We ran RPBE on cubic ZrO₂ (space group Fm3̄m) and found that its calculated energy band gap is 3.31 eV. Experiment gives it a band gap of 5.8 eV (cubic fluorite, indirect).
We ran PBE0@PBE on Sn3GeSi2N8 (space group Pm) (-0.75% biaxial strain in the (100) plane) and found that its calculated energy band gap is 3.27 eV.
We ran PBE+D3(BJ)+SOC on ordered MoS₀.₅Se₁.₅ (space group P3m1) and found that its calculated energy band gap is 0.77 eV.
When ordered Sn₀.₂₅Si₀.₇₅C (space group P4̄3m) (uniaxial strain ∥ [111]: +0.8%) is calculated with GW (G0W0 from PBE), the calculated energy band gap is 2.38 eV.
We ran WC on NiCdO₄ (space group Imma) (P = 9 GPa) and found that its calculated energy band gap is 0.00 eV.
We ran LAK on HfSiGe2 (space group P-4m2) and found that its calculated energy band gap is 0.00 eV.
We ran LDA on ordered TiGa₀.₅Al₀.₅ (space group Pmmm) ((001) biaxial strain, ε = -2%) and found that its calculated energy band gap is 0.00 eV.
When CaTiO3 (space group R-3) is calculated with HSE, the calculated energy band gap is 5.42 eV. Experiment gives CaTiO3 (Pnma) a band gap of 3.4 eV (ceramic, approximate).
When ZrVCN (space group P4/mmm) (in the ZrNbCN lattice) is calculated with r²SCAN, the calculated energy band gap is 0.00 eV.
We ran GGA-PBE on elpasolite Cs₂KInF₆ (space group Fm3̄m) (under +4.5% shear between [110] and [001]) and found that its calculated energy band gap is 5.45 eV.
We ran r²SCAN on PdNiV (space group P4/nmm) and found that its calculated energy band gap is 0.00 eV.
We ran r2SCANh on ordered HgSe₀.₅Te₀.₅ (space group P3m1) (in the Cd₂SeTe lattice) (remark: doubtful: the k-mesh, or the interpolation on it, may be too coarse) and found that its calculated energy band gap is 0.24 eV.
When ordered Mg₀.₂₅Zn₀.₇₅O (space group P3m1) ((0001) biaxial strain, ε = +1.5%) is calculated with r²SCAN, the calculated energy band gap is 1.54 eV. When Mg0.25Zn0.75O (alloy, wurtzite, P63mc) is measured, the band gap is 3.8 eV (film, 300 K, optical absorption).
When In₂Ga₂PAs₃ (space group R3m) is calculated with GGA-PBE, the calculated energy band gap is 0.00 eV.
We ran HSE06@PBE on AlB₃N₄ (space group P4̄3m) (uniaxial strain ∥ [111]: +3%) and found that its calculated energy band gap is 4.88 eV.
We ran r²SCAN on Cu₂ZnSnSe₄ (space group I4̄2m) (uniaxial strain ∥ [100]: -0.8%) and found that its calculated energy band gap is 0.00 eV. Experimentally, unstrained Cu2ZnSnSe4 (kesterite, I-4) has a band gap of 1.0 eV (approximate value).
When Na₂InCrO₄ (space group C2/m) is calculated with GGA-PBE, the calculated energy band gap is 1.22 eV.
We ran HSE06@PBE on RbGeI₃ (space group Pm3̄m) (P = 1.5 GPa) and found that its calculated energy band gap is 0.85 eV.
When a two-dimensional crystal of GaSe is calculated with GGA-PBEsol, the calculated energy band gap is 1.76 eV.
We ran LDA on Y₂CdZrO₆ (space group P2₁/c) (+3% [100] uniaxial strain, lateral dimensions fixed) and found that its calculated energy band gap is 1.78 eV.
When SnGeSi₂O₈ (space group Cmm2) (uniaxial strain ∥ [100]: +3.6%) is calculated with GW (G0W0 from PBE), the calculated energy band gap is 4.40 eV.
We ran HSE03 on K₃PS₂Se₂ (space group Fmm2) and found that its calculated energy band gap is 2.97 eV.
When beta1-ZnPd is calculated with GGA-PBEsol, the calculated energy band gap is 0.00 eV.
We ran GGA-PBE on BiAlO₃ (space group R3m) (uniaxial strain ∥ [112̄0]: +0.75%) and found that its calculated energy band gap is 2.46 eV.
We ran TPSS on wurtzite SiC ((101̄0) biaxial strain, ε = -1.5%) and found that its calculated energy band gap is 2.32 eV. In the lab, unstrained SiC (P63mc) shows a band gap of 3.33 eV (optical).
When PbCaTi₂O₆ (space group Cmcm) is calculated with revPBE, the calculated energy band gap is 1.35 eV.
When ordered Ge₀.₅Si₀.₅O₂ (space group P6₃) (-1.5% equibiaxial strain in (0001), other strain components zero) is calculated with GGA-PBE, the calculated energy band gap is 4.27 eV.
When SiO₂ (space group Pna2₁) is calculated with HSE06@PBE, the calculated energy band gap is 7.43 eV. When SiO2 (phase not stated) is measured, the band gap is 9.0 eV (300 K).
When hexagonal Gd₂O₃ is calculated with HSE (remark: doubtful: the k-points may have missed a band edge, or a crossing of bands), the calculated energy band gap is 5.58 eV. When Gd2O3 (Ia-3) is measured, the band gap is 5.2 eV.
When HfSnO₄ (space group P2₁/m) is calculated with GGA-PBEsol, the calculated energy band gap is 2.69 eV.
When α-KHF2 (space group I4/mcm) (+1.5% uniaxial strain along [110]) is calculated with HSE06+D3(BJ), the calculated energy band gap is 9.32 eV.
We ran GGA-PBEsol on Pb2SeTe (space group R-3m) and found that its calculated energy band gap is 0.41 eV. Experimentally, PbSe0.5Te0.5 (alloy, Fm-3m) has a band gap of 0.3 eV (300 K, optical gap).